{"formula": "rhombohedral silver tantalate", "sg": "R3c, rhombohedral", "case": "with r2SCAN cell and atomic positions", "xc": "LC-ωPBE", "calculated Eg [eV]": 8.75}
{"formula": "Pb7Bi4Se13", "sg": "C2/m", "xc": "r²SCAN+rVV10, corrected for spin-orbit coupling", "calculated Eg [eV]": 0.20, "expt.": "optical gap = 0.23 eV (at an unstated temperature, by diffuse reflectance)"}